First-principles data

Within r2SCAN, InSb₂Se₄Cl (C2/m) is found to have a cell volume per atom of 28.2 Å^3/atom.
VRh₁₁O₁₈ (P3) (gap: own, wavelength: 365, period: 100, width: 30, height: 150) was studied in Meep, on r²SCAN+U, where its extinction ratio of the wire-grid polariser at a wavelength of 365 nm equals 27.3 dB and its wire-grid polarizer transmittance at 365 nm equals 65 %.
Within r2SCAN, the (100) surface of BaSr2BiF4 (P4/mmm) is found to have a specific surface energy of 0.54 J/m2.
Within r2SCAN, the (001) surface of Ti3W2O12 (Pbcn) is found to have a specific surface energy of 0.57 J/m2.
EuBaF₄ (I4₁/amd) was studied in r²SCAN, quasi-harmonic to first order, where its average linear CTE at room temperature (r2SCAN) equals 17.9 ×10⁻⁶ K⁻¹, its average linear thermal expansion coefficient from 300 to 1000 K calculated with r2SCAN equals 18.9 ×10⁻⁶ K⁻¹, its Grüneisen γ (300 K, r²SCAN) equals 1.67 and its αV BT (300 K, r²SCAN) equals 3.54 MPa/K.
Ta₂Ti₂SrBa₂KO₁₂ (P4̄m2) was studied in r2SCAN, where its current spin polarization (I_maj − I_min)/(I_maj + I_min) equals 0.00 %, its lowest plasma frequency ωp along any direction equals 2.50 eV, its largest principal plasma frequency equals 2.51 eV, its ρλ product equals 30.5 10⁻¹⁶ Ω m², its product of bulk resistivity and mean free path along the most favourable axis equals 30.4 10⁻¹⁶ Ω m² and its worst-axis ρλ product equals 30.6 10⁻¹⁶ Ω m².
Within perturbation theory (r²SCAN), Rh₅RbS₈ (C2/m) (temperature: 600, bands: hse06, carriers: holes, doping: 19) is found to have a high-frequency dielectric constant ε∞ used in the AMSET calculation of 14.8.
A (011̄2)-oriented surface of In₁₁YN₁₂ (P3m1) was studied in r²SCAN+rVV10, where its specific surface energy equals 1.81 J/m2.
Within r²SCAN+rVV10, GeSi2 (I-4m2) is found to have a shear modulus G of 65 GPa and an elastic modulus of 158 GPa.
Within r2SCAN, AlTi₃Mg₂B₁₂ (P6/mmm) is found to have a shear modulus G of 173 GPa and an elastic modulus of 405 GPa.
The (110) surface of Ba2AlNbO6 (Fm-3m) was studied in r2SCAN, where its specific surface energy equals 1.13 J/m2.
Within HSE06, AlGaBaO₄ (P2₁) is found to have a computed lowest direct bandgap of 5.51 eV.
Mn2PdO6 (Pnnm) was studied in r²SCAN+U, where its formation enthalpy equals -1.39 eV/atom.
AlIrSc (Cmcm) was studied in r2SCAN, where its net spin moment equals 0.00 Bohr magnetons per atom.
K2CuVSe2S2 (C2) was studied in r2SCAN, where its cell volume per atom equals 26.3 Å^3/atom.
FeSb₂ (Pnnm) was studied in PBEsol, where its cell volume per atom equals 19.3 Å^3/atom. Experimentally, it has a volume of 20.32 Å³/atom (diffraction).
Be2Ge3O8 (Pmn21) (temperature: 300) was studied in HSE06, where its largest principal value of the lattice thermal conductivity tensor at room temperature (HSE06, phonon BTE) equals 47.93 W/m·K, its HSE06-BTE average κ_lat at room temperature with no isotope scattering equals 31.69 W/m·K, its fraction of the scattering of heat-carrying phonons arising from four-phonon (4ph) processes in an HSE06 Boltzmann transport calculation at room temperature equals 2.0 %, its cutoff MFP giving half of the total lattice thermal conductivity at room temperature by the BTE with the HSE06 hybrid functional equals 73.8 nm, its lattice contribution to the a-axis thermal conductivity at room temperature (HSE06 + BTE) equals 47.93 W/m·K and its lattice thermal conductivity along the b axis at room temperature from the Boltzmann transport equation with HSE06 equals 15.50 W/m·K.
UIn₂N₄ (Fd3̄m) was studied in r2SCAN, where its formation enthalpy equals -0.26 eV/atom.
Ni₄NbP₁₆ (C2/c) was studied in r²SCAN+rVV10, where its current spin polarization (I_maj − I_min)/(I_maj + I_min) equals 0.00 %, its rms electron velocity at the Fermi level equals 2.31 10⁵ m/s, its lowest plasma frequency ωp along any direction equals 1.24 eV, its ρλ product equals 45.3 10⁻¹⁶ Ω m², its product of bulk resistivity and mean free path along the most favourable axis equals 33.4 10⁻¹⁶ Ω m² and its worst-axis ρλ product equals 70.4 10⁻¹⁶ Ω m².
SnMnCa (P4/nmm) was studied in r2SCAN, where its density equals 4.71 g/cm^3, its energy above the convex hull of competing phases equals -43 meV atom⁻¹ and its cohesive energy equals 3.40 eV/atom.
PF₃ (Pnma) was studied in HSE06+D3, where its computed lowest direct bandgap equals 7.24 eV, its density equals 1.96 g/cm^3 and its energy above the convex hull of competing phases equals 35 meV atom⁻¹.
SnAl₂Te (I4̄2d) (temperature: 300) was studied in r2SCAN, where its c-axis phonon thermal conductivity κph at room temperature (Boltzmann transport equation, r²SCAN meta-GGA) equals 16.76 W/m·K and its r2SCAN isotope effect P = (κ_pure − κ_nat)/κ_nat on the lattice thermal conductivity at room temperature equals 6.3 %.
Within r2SCAN, Ga₂SrSi₄ (Cmc2₁) is found to have a density of 3.90 g/cm^3, an energy above the convex hull of competing phases of 29 meV atom⁻¹, a cohesive energy of 3.98 eV/atom and a DOS at the Fermi level of 0.06 per eV per atom.
Within Boltzmann equation in r²SCAN, ZnGeAs2 (P-4m2) (temperature: 300) (remark: without scattering by electrons) is found to have a r2SCAN direction-averaged lattice thermal conductivity κL at room temperature of 25.7 W/m·K, a smallest principal value of the lattice thermal conductivity tensor at room temperature from the Boltzmann transport equation with r²SCAN of 21.92 W/m·K and a highest-to-lowest directional ratio of lattice thermal conductivity κl at room temperature obtained by solving the BTE with r2SCAN force constants of 1.26. Experiment gives ZnGeAs2 (I-42d) a thermal conductivity of 0.11 W/(cm K) (300 K).